rock-salt KCl (space group Fm-3m)
functional: PBE
remark: without LO-TO splitting
highest zone-center phonon: 129 cm⁻¹
experimental value: highest zone-centre phonon 145.4 cm⁻¹